Calculated properties

PET-MAD-S 1.6 (machine-learned potential) run on orthorhombic Y-Pt-Ga compound Y3Pt2Ga9 (Immm, No. 71), +1% biaxial strain in the (100) plane (remark: doubtful: the cell isn't fully relaxed) finished: V/N = 18.4 Å3/atom
PET-MAD-S 1.6 (machine-learned potential) run on tetragonal Li4SrSe2Cl2 (P4/mmm, No. 123) finished: V/N = 24.0 Å3/atom
r²SCAN+rVV10 run on hexagonal lithium zinc antimonide finished: V/N = 20.0 Å3/atom
DFT (PBE) run on orthorhombic V2S5 (divanadium pentasulfide) (Cmmm, No. 65), started as Cmmm finished: V/N = 22.1 Å3/atom
GFN1-xTB (tight binding) run on Bi2TeSe (P3m1), -4.5% uniaxial strain along [1-100] finished: V/N = 28.5 Å3/atom
r2SCAN meta-GGA run on tetragonal GeSi3 (P-4m2, No. 115) finished: V/N = 20.7 Å3/atom
PET-OMAD-S (machine-learned potential) run on 8H-carborundum (P6_3mc, No. 186) finished: V/N = 10.3 Å3/atom [experimental value: volume = 10.34 Å³/atom (8-layer polytype, diffraction)]
PET-OMAD-S (machine-learned potential) run on Ni3Sb (Pmmn), -2% uniaxial strain along [001] finished: V/N = 12.4 Å3/atom [experimental value: unstrained Ni3Sb (Pmmn): volume = 13.02 Å³/atom (diffraction)]